Computed values

[DFT-LDA] CsY5S8 (cesium yttrium sulfide) (C2/m, no. 12): theoretical band gap = 2.01 eV
[EAM (force field)] intermetallic Co2Cu5Al (R-3m, no. 166), -1.5% uniaxial deformation along [0001]: energy relative to the unstrained cell = 1.566 meV/atom, uniaxial stress, positive in tension = -2.778 GPa
[r2SCAN+rVV10] r-BN (R3m): volume = 8.8 Å³ per atom [experiment: BN (F-43m): volume = 5.91 Å³/atom (diffraction)]
[rev-vdW-DF2] calcium disulfide (P-3m1, no. 164): volume = 23.1 Å³ per atom